Computed values

DFT (PBE) predicts that Ca1 Mg1 Si1 (Pnma, orthorhombic) (under uniaxial strain of +2.4% in the [001] direction) has an energy relative to the unstrained structure of 2.821 meV per atom and a uniaxial stress (+ tensile, − compressive) of 1.659 GPa.
PBE+D3(BJ) gives CuAlO2 (P4/mmm) (remark: without LO-TO splitting) a highest phonon wavenumber at q = 0 (without LO–TO splitting) of 823 1/cm. Measurements on CuAlO2 (delafossite, R-3m) find a highest zone-centre phonon of 767 cm⁻¹ (powder, Raman spectroscopy).